Simulation summary

Crystal & Space group & Case & measured & Functional & Remark & Result \\
\hline
Sr$_2$Cd$_4$AlInSi$_2$ & C2 & using the Sr$_2$Zn$_4$AlInSi$_2$ cell parameters & - & r2SCAN & - & average DOS within approximately ±0.2 eV of the Fermi level 0.207 states/eV per atom \\
PtPdNi4 & F-43m & - & - & AM05 & - & average volume per atom 12 A^3/atom \\
solid hydrogen peroxide (HO) & P4$_1$2$_1$2 & - & volume = 8.24 Å³/atom (diffraction) & r2SCAN+D3(BJ) & - & average volume per atom 7 A^3/atom \\
LaFBr$_2$ & P6$_3$/mmc & uniaxial [11$\bar{2}$0] strain of +1.5% & - & r2SCAN+rVV10 & - & average volume per atom 27 A^3/atom \\
Ga2CO & P-4m2 & - & - & r2SCAN & - & lowest ω$_{opt}$(Γ) (< 0 if imaginary) 176.0 cm^-1; isotropic average of the lattice thermal conductivity tensor at 300 K 28.36 W/m-K; in-plane (⊥ c) lattice thermal conductivity at 300 K 32.12 W/m-K; phonon thermal conductivity along the c-axis at 300 K 20.86 W/m-K; direction-averaged lattice contribution to the thermal conductivity at 300 K with every element isotopically pure 29.06 W/m-K \\
Hg$_2$MgZn$_3$S$_6$ & Cm & strained +4.5% in shear between [001] and [010] & - & HSE06 & - & calculated direct band gap 1.786 eV; E$_{strained}$ − E$_{unstrained}$ 3.266 meV atom⁻¹; shear stress τ 1.041 GPa \\
CoPdNi$_4$ & Cmmm & +2.25% biaxial strain parallel to (001) & - & HSE06 & doubtful: it relaxed to a cell whose proportions differ from the given one's by over 8% & net magnetic moment μ 1.0 μ_B/atom \\
M-type LuTaO$_4$ & - & - & - & HSE06 & - & calculated direct band gap 5.796 eV \\
MgYPdRh & F-43m & - & - & r2SCAN & - & theoretical density 7.389 g/cm3; mean nearest-neighbour (NN) spacing 2.866 Å; a-axis lattice constant 6.619 Å; average Rh-site bond length (8 nearest neighbors) 2.866 Å \\
La4Pt4IBr3 & Cm & - & - & rVV10 & - & enthalpy of formation -1.6 eV per atom \\
TiCu2Zn & Fm-3m & - & - & PBEsol & - & average volume per atom 13 A^3/atom \\
Mg$_3$Y$_4$Al & P4/mmm & - & - & r2SCAN & - & average DOS within approximately ±0.2 eV of the Fermi level 0.865 states/eV per atom \\
TiCd$_2$Sn & P4/mmm & - & - & PBEsol & - & enthalpy of formation -0.1 eV per atom \\
Ti2MoB2 & P4/mbm & - & - & HSE06 & - & average volume per atom 11 A^3/atom \\
AsOF & Pna2$_1$ & - & - & r2SCAN+D3(BJ) & - & calculated direct band gap 4.734 eV \\
HgZn$_4$STe$_4$ & R3m & uniaxial [1$\bar{1}$00] strain of +1% & - & HSE06 & - & calculated direct band gap 0.678 eV; E$_{strained}$ − E$_{unstrained}$ 0.489 meV atom⁻¹; σ (uniaxial, tension positive) 0.550 GPa \\
CdLa$_3$O & Pm$\bar{3}$m & uniaxial [110] strain of +2% & - & r2SCAN+D3(BJ) & - & E$_{strained}$ − E$_{unstrained}$ 3.037 meV atom⁻¹; σ (uniaxial, tension positive) 1.861 GPa \\
Cs$_2$CoRhS$_4$ & Imm2 & - & - & AM05 & - & calculated electronic band gap 0.0 eV \\
La$_4$SnSe$_3$ & I4/mmm & - & - & SG4 & - & average volume per atom 29 A^3/atom \\
MgMoTeO$_6$ & P312 & - & - & r2SCAN & - & enthalpy of formation -1.8 eV per atom \\
ScHf$_4$Ti & Amm2 & +1.2% biaxial strain parallel to (100) & - & PET-OMat-S (machine-learned potential) & - & E$_{strained}$ − E$_{unstrained}$ 4.013 meV atom⁻¹; average in-plane stress (tensile positive) 2.409 GPa \\
Y2HfNbSi2 & P-4m2 & - & - & PET-OMat-S (machine-learned potential) & - & average volume per atom 22 A^3/atom \\
TiTaNi$_2$Al$_4$ & Pmm2 & uniaxial [001] strain of -3% & - & PET-OMat-S (machine-learned potential) & - & average volume per atom 15 A^3/atom \\
CsRb$_3$Au$_2$HCl & Pm & - & - & PBEsol & - & S-wave velocity of the polycrystalline material 1.113 km s⁻¹; θ$_D$ from the mean sound velocity 111.1 K \\